Relaxed structures from a DFT study of Hf on Sr's site in SrBi2Ta2O9 (Cmc21)

They can include metastable forms and reference structures, such as a clean host or a free molecule. Learned potentials proposed many of the starting structures, and made any amorphous part.

A periodic cell (Bi16HfO72Sr7Ta16, charge +2), relaxed in HSE06:
112
Lattice="0 0 -11.1166 0 11.1055 -5.5583 12.5713 -2.7764 0" pbc="T T T"
O 10.406 8.545 -15.666
O 1.635 8.446 -15.434
O 6.276 8.456 -15.105
O 8.675 4.557 -14.16
O 3.897 7.342 -14.153
O 0.001 6.7 -14.103
Ta 10.501 4.19 -14.039
Ta 2.075 6.967 -14.039
Sr 0.003 9.695 -13.952
Bi 5.018 3.956 -13.47
Bi 7.522 6.752 -13.467
Bi 5.054 9.539 -13.485
O 10.469 2.615 -12.805
O 2.106 5.391 -12.804
O 10.53 8.228 -12.824
O 10.872 5.462 -12.624
O 1.699 8.239 -12.624
O 1.437 2.424 -12.415
O 6.277 2.658 -12.315
O 6.296 5.426 -12.31
O 6.264 8.202 -12.329
O 8.743 0.909 -11.386
O 3.828 3.676 -11.382
O 0.001 4.465 -11.386
O 8.649 6.591 -11.373
O 3.927 9.364 -11.373
O 0.001 9.931 -11.298
Ta 10.531 1.412 -11.245
Ta 2.042 4.186 -11.245
Ta 10.476 6.929 -11.225
Sr 0.001 6.979 -11.193
Ta 2.098 9.705 -11.226
Hf 12.565 -1.279 -10.935
Bi 7.537 -1.208 -10.717
Bi 5.046 1.572 -10.726
Bi 7.513 4.361 -10.701
Bi 5.05 7.157 -10.696
O 2.18 0.203 -10.096
O 10.44 8.44 -10.028
O 11.102 -0.004 -9.9
O 1.468 2.767 -9.904
O 10.473 2.783 -9.936
O 2.102 5.556 -9.935
O 10.842 5.6 -9.855
O 1.731 8.376 -9.857
O 6.329 0.147 -9.559
O 6.247 2.935 -9.562
O 6.311 5.712 -9.554
O 6.273 8.481 -9.546
O 0.001 1.032 -8.827
O 8.681 -0.95 -8.58
O 3.893 1.829 -8.583
O 0.003 6.731 -8.577
Ta 10.469 -1.379 -8.453
Ta 2.105 1.397 -8.456
O 8.67 4.543 -8.513
O 3.903 7.328 -8.521
Sr 0.002 4.235 -8.388
Ta 10.493 4.194 -8.406
Ta 2.078 6.971 -8.405
Sr 0.002 9.704 -8.448
Bi 7.522 1.227 -7.921
Bi 5.026 4 -7.908
Bi 7.519 6.767 -7.927
Bi 5.055 9.548 -7.927
O 2.044 -0.099 -7.263
O 10.342 8.097 -7.346
O 10.522 2.7 -7.175
O 2.059 5.476 -7.175
O 10.941 -0.085 -7.093
O 1.632 2.692 -7.095
O 10.962 5.512 -7.031
O 1.613 8.286 -7.031
O 6.328 -0.138 -6.774
O 6.226 2.627 -6.774
O 6.304 5.425 -6.771
O 6.27 8.211 -6.775
O 8.677 0.981 -5.802
O 3.892 3.744 -5.808
O 0.004 10.534 -5.79
Ta 10.504 1.361 -5.652
Ta 2.066 4.137 -5.651
O 0.003 4.372 -5.736
O 8.642 6.581 -5.732
Ta 10.433 6.984 -5.698
O 3.935 9.367 -5.745
Ta 2.142 9.762 -5.697
Sr 0.002 1.359 -5.604
Sr 0.001 6.885 -5.64
Bi 7.547 -1.165 -5.144
Bi 5.019 1.593 -5.129
Bi 7.518 4.346 -5.125
Bi 5.052 7.12 -5.13
O 2.131 0.108 -4.468
O 10.489 2.861 -4.431
O 2.089 5.636 -4.429
O 10.941 5.673 -4.316
O 10.891 0.075 -4.237
O 1.685 2.849 -4.234
O 6.32 0.147 -3.988
O 6.242 2.917 -3.996
O 6.293 5.679 -3.993
O 0 1.054 -3.09
Ta 10.518 -1.431 -2.871
O 8.721 -0.91 -2.937
Ta 2.053 1.344 -2.868
O 3.856 1.85 -2.936
Sr 0.001 4.17 -2.874
Bi 7.568 1.191 -2.365
O 2.228 -0.234 -1.788
O 11.133 -0.351 -1.296
O 6.322 -0.121 -1.22

A periodic cell (Bi16HfO72Sr7Ta16, charge +1, net moment 1 μB), relaxed in HSE06 with forces of up to 0.11 eV/Å left:
112
Lattice="0 0 -11.1166 0 11.1055 -5.5583 12.5713 -2.7764 0" pbc="T T T"
O 10.401 8.512 -15.62
O 1.623 8.444 -15.435
O 6.277 8.458 -15.104
O 8.666 4.565 -14.154
O 3.887 7.349 -14.158
Ta 10.503 4.189 -14.056
O 0.006 6.699 -14.095
Sr 12.552 6.929 -13.962
Ta 2.062 6.969 -14.048
Bi 5.02 3.953 -13.473
Bi 7.541 6.743 -13.455
Bi 5.052 9.531 -13.483
O 10.482 2.655 -12.758
O 2.107 5.399 -12.798
O 10.54 8.268 -12.78
O 10.877 5.481 -12.617
O 1.693 8.247 -12.623
O 1.437 2.44 -12.417
O 6.273 2.653 -12.317
O 6.301 5.423 -12.307
O 6.26 8.19 -12.332
O 8.736 0.902 -11.388
O 3.828 3.675 -11.38
O 0.011 4.468 -11.359
O 8.641 6.592 -11.369
O 3.918 9.359 -11.378
Ta 10.532 1.399 -11.256
Ta 2.041 4.188 -11.25
O 0.01 9.94 -11.288
Sr 12.544 4.198 -11.202
Ta 10.481 6.917 -11.244
Ta 2.087 9.703 -11.231
Hf 12.554 -1.259 -10.947
Bi 7.551 -1.205 -10.712
Bi 5.054 1.573 -10.728
Bi 7.528 4.36 -10.692
Bi 5.052 7.152 -10.693
O 2.201 0.186 -10.077
O 10.451 8.428 -9.987
O 11.109 -0.009 -9.895
O 1.469 2.76 -9.91
O 10.473 2.772 -9.917
O 2.117 5.557 -9.927
O 1.725 8.376 -9.855
O 10.844 5.61 -9.841
O 6.333 0.148 -9.562
O 6.247 2.938 -9.563
O 6.314 5.709 -9.553
O 6.272 8.48 -9.547
O 0.009 1.04 -8.829
O 8.674 -0.935 -8.571
O 3.89 1.837 -8.575
O 0.01 6.724 -8.572
Ta 10.469 -1.382 -8.467
Ta 2.102 1.396 -8.461
O 8.659 4.546 -8.509
Sr 12.548 6.933 -8.455
O 3.895 7.335 -8.515
Sr 12.557 1.453 -8.396
Ta 10.491 4.187 -8.437
Ta 2.07 6.97 -8.411
Bi 7.538 1.216 -7.914
Bi 5.029 3.993 -7.902
Bi 7.541 6.752 -7.917
Bi 5.057 9.537 -7.927
O 2.047 -0.091 -7.253
O 10.329 8.162 -7.285
O 2.065 5.482 -7.168
O 10.946 -0.077 -7.093
O 1.629 2.698 -7.095
O 10.528 2.728 -7.135
O 10.971 5.535 -7.029
O 1.603 8.295 -7.033
O 6.331 -0.147 -6.777
O 6.226 2.62 -6.772
O 6.307 5.425 -6.766
O 6.276 8.208 -6.772
O 8.667 0.972 -5.797
O 3.885 3.739 -5.804
O 0.01 10.554 -5.782
Ta 10.504 1.364 -5.676
Ta 2.056 4.136 -5.656
O 0.01 4.379 -5.735
O 8.636 6.555 -5.738
Ta 10.435 6.968 -5.717
O 3.926 9.354 -5.748
Ta 2.135 9.76 -5.702
Sr 12.548 -1.414 -5.613
Sr 12.542 4.11 -5.649
Bi 7.568 -1.16 -5.133
Bi 5.015 1.595 -5.123
Bi 7.538 4.352 -5.115
Bi 5.057 7.121 -5.129
O 2.138 0.111 -4.46
O 10.491 2.842 -4.396
O 2.094 5.636 -4.424
O 10.944 5.676 -4.303
O 10.9 0.077 -4.23
O 1.675 2.852 -4.235
O 6.322 0.146 -3.988
O 6.24 2.92 -3.994
O 6.294 5.677 -3.99
O 0.009 1.055 -3.077
O 8.707 -0.901 -2.95
Ta 10.518 -1.423 -2.902
Ta 2.044 1.346 -2.877
Sr 12.549 1.389 -2.871
O 3.85 1.859 -2.945
Bi 7.584 1.18 -2.365
O 2.237 -0.215 -1.773
O 11.156 -0.325 -1.297
O 6.327 -0.123 -1.222

A periodic cell (Bi16HfO72Sr7Ta16, charge +2), relaxed in DD-RSH-CAM:
112
Lattice="0 0 -11.1166 0 11.1055 -5.5583 12.5713 -2.7764 0" pbc="T T T"
O 10.436 8.521 -15.65
O 1.622 8.435 -15.455
O 6.238 8.504 -15.109
O 8.703 4.554 -14.181
O 3.868 7.338 -14.175
O 0 6.71 -14.115
Ta 10.521 4.191 -14.045
Ta 2.055 6.967 -14.045
Sr 0.003 9.699 -13.969
Bi 5.018 3.942 -13.416
Bi 7.525 6.739 -13.409
Bi 5.051 9.524 -13.426
O 10.501 2.641 -12.789
O 2.074 5.417 -12.787
O 10.565 8.252 -12.809
O 10.885 5.474 -12.648
O 1.687 8.251 -12.648
O 1.428 2.436 -12.438
O 6.237 2.606 -12.321
O 6.339 5.375 -12.311
O 6.222 8.15 -12.331
O 8.77 0.911 -11.408
O 3.801 3.678 -11.403
O 0.001 4.454 -11.394
O 8.678 6.593 -11.39
O 3.898 9.364 -11.391
Ta 10.549 1.413 -11.25
Ta 2.024 4.188 -11.251
O 0.001 9.918 -11.31
Ta 10.497 6.924 -11.231
Sr 0.001 6.976 -11.209
Ta 2.077 9.701 -11.232
Hf 12.565 -1.276 -10.948
Bi 7.541 -1.195 -10.661
Bi 5.044 1.585 -10.673
Bi 7.517 4.374 -10.644
Bi 5.047 7.171 -10.638
O 2.15 0.179 -10.079
O 10.473 8.413 -10.015
O 11.11 -0.017 -9.925
O 1.459 2.753 -9.929
O 10.505 2.763 -9.928
O 2.07 5.535 -9.927
O 10.856 5.588 -9.876
O 1.718 8.364 -9.879
O 6.369 0.194 -9.566
O 6.208 2.981 -9.569
O 6.351 5.761 -9.556
O 6.233 8.532 -9.55
O 0.001 1.041 -8.841
O 8.712 -0.952 -8.602
O 3.863 1.827 -8.605
O 0.003 6.739 -8.591
Ta 10.491 -1.38 -8.457
Ta 2.083 1.396 -8.46
O 8.699 4.538 -8.538
O 3.874 7.324 -8.544
Sr 0.002 9.71 -8.463
Sr 0.002 4.237 -8.404
Ta 10.514 4.194 -8.414
Ta 2.057 6.971 -8.413
Bi 7.526 1.209 -7.864
Bi 5.02 3.983 -7.854
Bi 7.521 6.753 -7.87
Bi 5.052 9.535 -7.87
O 10.373 8.123 -7.331
O 2.009 -0.075 -7.247
O 10.555 2.724 -7.165
O 2.026 5.5 -7.164
O 10.952 -0.072 -7.117
O 1.621 2.704 -7.119
O 10.971 5.524 -7.054
O 1.603 8.298 -7.055
O 6.371 -0.19 -6.778
O 6.186 2.577 -6.778
O 6.339 5.378 -6.777
O 6.233 8.165 -6.779
O 8.706 0.983 -5.823
O 3.864 3.748 -5.827
O 0.003 4.364 -5.751
O 8.672 6.583 -5.758
O 3.904 9.369 -5.77
O 0.004 10.528 -5.793
Ta 10.524 1.362 -5.659
Ta 2.046 4.138 -5.657
Sr 0.001 6.882 -5.655
Ta 10.456 6.984 -5.705
Ta 2.118 9.762 -5.703
Sr 0.002 1.356 -5.614
Bi 7.551 -1.15 -5.087
Bi 5.013 1.61 -5.073
Bi 7.521 4.364 -5.071
Bi 5.048 7.135 -5.075
O 2.098 0.081 -4.455
O 10.522 2.84 -4.418
O 2.054 5.614 -4.416
O 10.904 0.064 -4.262
O 1.671 2.839 -4.26
O 10.953 5.662 -4.337
O 6.357 0.198 -3.993
O 6.205 2.966 -3.999
O 6.329 5.726 -3.995
O 0 1.061 -3.099
O 8.746 -0.909 -2.967
O 3.83 1.852 -2.967
Ta 10.535 -1.431 -2.88
Ta 2.036 1.344 -2.877
Sr 0.001 4.173 -2.887
Bi 7.571 1.176 -2.312
O 2.197 -0.208 -1.773
O 11.142 -0.339 -1.319
O 6.361 -0.17 -1.224

A periodic cell (Bi16HfO72Sr7Ta16, charge +1, net moment 1 μB), relaxed in DD-RSH-CAM with forces of up to 0.13 eV/Å left:
112
Lattice="0 0 -11.1166 0 11.1055 -5.5583 12.5713 -2.7764 0" pbc="T T T"
O 10.427 8.489 -15.604
O 1.609 8.432 -15.455
O 6.237 8.505 -15.108
O 8.693 4.565 -14.173
O 3.859 7.346 -14.18
Ta 10.521 4.188 -14.062
O 0.006 6.709 -14.105
Ta 2.042 6.969 -14.053
Sr 12.549 6.935 -13.982
Bi 5.024 3.94 -13.419
Bi 7.545 6.732 -13.396
Bi 5.052 9.518 -13.423
O 2.076 5.423 -12.783
O 10.573 8.287 -12.769
O 10.512 2.676 -12.747
O 10.891 5.492 -12.639
O 1.68 8.26 -12.647
O 1.43 2.458 -12.443
O 6.229 2.596 -12.326
O 6.349 5.369 -12.311
O 6.212 8.134 -12.333
O 8.76 0.904 -11.406
O 3.802 3.677 -11.399
O 0.011 4.456 -11.365
O 8.668 6.594 -11.385
O 3.89 9.358 -11.397
Ta 10.547 1.406 -11.262
Ta 2.025 4.193 -11.254
O 0.01 9.926 -11.299
Sr 12.54 4.192 -11.219
Ta 10.503 6.912 -11.25
Ta 2.065 9.698 -11.235
Hf 12.55 -1.253 -10.962
Bi 7.554 -1.193 -10.655
Bi 5.056 1.587 -10.672
Bi 7.537 4.373 -10.631
Bi 5.046 7.165 -10.628
O 2.176 0.16 -10.057
O 10.486 8.405 -9.976
O 11.117 -0.021 -9.92
O 1.459 2.746 -9.936
O 10.505 2.759 -9.914
O 2.086 5.54 -9.92
O 10.86 5.599 -9.862
O 1.709 8.363 -9.877
O 6.375 0.195 -9.569
O 6.206 2.986 -9.571
O 6.355 5.757 -9.556
O 6.228 8.533 -9.551
O 0.009 1.049 -8.845
O 8.703 -0.934 -8.594
O 3.861 1.838 -8.598
O 0.009 6.731 -8.583
Ta 10.49 -1.385 -8.469
Ta 2.08 1.393 -8.463
O 8.687 4.544 -8.535
Sr 12.545 6.939 -8.475
O 3.866 7.333 -8.54
Sr 12.554 1.456 -8.411
Ta 10.511 4.188 -8.443
Ta 2.049 6.971 -8.417
Bi 7.547 1.201 -7.857
Bi 7.544 6.74 -7.858
Bi 5.057 9.526 -7.867
Bi 5.027 3.975 -7.847
O 10.363 8.185 -7.271
O 2.014 -0.069 -7.238
O 2.034 5.502 -7.16
O 10.959 -0.068 -7.116
O 1.617 2.71 -7.119
O 10.557 2.743 -7.131
O 1.593 8.307 -7.055
O 10.983 5.547 -7.048
O 6.378 -0.2 -6.783
O 6.184 2.57 -6.776
O 6.342 5.379 -6.772
O 6.238 8.162 -6.776
O 8.694 0.971 -5.818
O 3.858 3.742 -5.822
O 0.009 4.371 -5.751
O 8.664 6.557 -5.763
O 3.896 9.355 -5.773
O 0.011 10.546 -5.782
Ta 10.523 1.367 -5.683
Ta 2.036 4.137 -5.661
Sr 12.539 4.109 -5.663
Ta 10.459 6.97 -5.723
Ta 2.111 9.761 -5.706
Sr 12.545 -1.418 -5.624
Bi 7.577 -1.145 -5.071
Bi 5.011 1.613 -5.063
Bi 7.545 4.366 -5.064
Bi 5.055 7.134 -5.073
O 2.105 0.084 -4.446
O 10.526 2.824 -4.388
O 2.058 5.616 -4.413
O 10.915 0.065 -4.256
O 1.659 2.839 -4.262
O 10.958 5.667 -4.323
O 6.36 0.199 -3.996
O 6.204 2.97 -3.996
O 6.332 5.72 -3.993
O 0.009 1.061 -3.084
O 8.73 -0.9 -2.98
O 3.825 1.862 -2.979
Ta 10.534 -1.427 -2.911
Ta 2.026 1.343 -2.885
Sr 12.545 1.392 -2.886
Bi 7.587 1.168 -2.316
O 2.207 -0.188 -1.756
O 11.164 -0.308 -1.322
O 6.366 -0.172 -1.228
